Computed values

formula, symmetry, system, experiment, method, remark, result
Y4AgGa, "P4/mmm, #123", -, -, WC, -, DOS near E_F (about ±0.2 eV) 1.311 states/eV per atom
Ti5Te, "Cmmm, #65", at 8 GPa, -, LDA (VWN), -, DOS near E_F (about ±0.2 eV) 1.377 states/eV per atom
Zr4Ga3Si5, Cm, -, -, PET-OMat-S (machine-learned potential), -, Voigt–Reuss–Hill shear modulus 74.35 GPa; VRH Young's modulus 181.0 GPa; Poisson's ratio ν_H in the Hill approximation 0.217; longitudinal wave speed c_L in a polycrystal 6.034 km/s; polycrystalline shear wave velocity 3.626 km/s; Θ_D (elastic) 460.1 K
TaRhCo, "P6_3/mmc, #194", -, -, DFT (PBEsol), -, incompressibility 272 GPa
β-BeO, -, +3% uniaxial strain along [100], "unstrained BeO (wurtzite, P63mc): band gap 10.6 eV", HSE06 hybrid DFT, -, calculated direct band gap 9.032 eV
Ba4SbTe2Br, "I4/mmm, #139", -, -, SevenNet-l3i5 (machine-learned potential), -, incompressibility 23 GPa
Zr4TeSe3, I4mm, -, -, HSE06+D3(BJ), -, cell volume per atom 20.1 Å³/atom
tetragonal SrHfO3, "I4/mcm, #140", "+1.5% biaxial strain in the (110) plane, other dimensions held", -, r2SCAN meta-GGA, -, mean nearest-neighbour distance 2.203 Å; minimum distance from O to its nearest neighbors 2.077 Å; longest O bond length in the first coordination shell 2.105 Å
Cu3In4, "R-3m, #166", -, -, rev-vdW-DF2, -, calculated bandgap 0.00 eV
Ti4Nb3MoN4, "I4mm, #107", -, -, r2SCAN meta-GGA, -, cell volume per atom 12.5 Å³/atom
ZrTiV2Si2, "P4mm, #99", -, -, DFT (PBEsol), -, calculated bandgap 0.00 eV
LaCoNiP2, "I-4m2, #119", +2% biaxial strain in the (001) plane, -, PET-OMat-S (machine-learned potential), -, E_strain 2.369 meV/atom; mean in-plane stress σ_∥ (positive = tensile) 0.780 GPa
Zr2Ti3VO2, "Imm2, #44", -, -, PBEsol+DMFT, -, calculated bandgap 0.00 eV
Zr4RuPd, "P4/mmm, #123", -, -, r2SCAN meta-GGA, -, c-axis resistivity scaling figure of merit (ρ_0λ) 18.28 10⁻¹⁶ Ω m²
AgInSn2, "P4/mmm, #123", +6.75% shear strain between [100] and [001], -, HISS, doubtful, E_strain 3.374 meV/atom
Ca2AgAuO4, "C2/m, #12", -, -, DFT (PBEsol), without LO-TO splitting, highest-frequency Γ mode without LO–TO splitting 529 cm⁻¹
LaTlS2, "R3m, #160", -, -, PET-OMAD-S (machine-learned potential), -, lowest q = 0 optical phonon frequency ν_opt (minus sign if imaginary) 44.69 cm⁻¹
BeMg2O3, "Imm2, #44", -, -, r²SCAN+rVV10, -, electron effective mass 0.39 m_e
Mg4Bi, P-3m1, -, -, HSE06 hybrid DFT, without LO-TO splitting, highest-frequency Γ mode without LO–TO splitting 248 cm⁻¹
NiPdZn2As2, "P-4m2, #115", "+1.5% uniaxial strain along [100], other dimensions held", -, HSE12s, -, calculated bandgap 0.00 eV
MgZn2Se3, "I-4m2, #119", -2% biaxial strain in the (001) plane, -, r2SCAN meta-GGA, -, out-of-plane strain normal to (001) 2.364 %
CoSi, "Pnma, #62", +1% uniaxial strain along [010], -, r2SCAN meta-GGA, -, DOS near E_F (about ±0.2 eV) 0.497 states/eV per atom
CsAuF6, "R-3m, #166", -, -, DFT-LDA, -, mean electronic dielectric constant ε_∞ 2.466; directionally averaged long-wavelength refractive index 1.570; Δn (n_e − n_o) 0.013; lowest q = 0 optical phonon frequency ν_opt (minus sign if imaginary) -71.92 cm⁻¹
ScOBr, "Pmmn, #59", -, "a = 3.551, b = 3.954, c = 8.7 Å (on the paper's own axes)", r²SCAN+D3(BJ), -, lattice parameter a 3.546 Å; length of lattice vector b 3.937 Å; lattice constant c 8.671 Å; density 3.865 g/cc; mean nearest-neighbour distance 2.265 Å; average distance between Sc and its 4 nearest neighbours 2.106 Å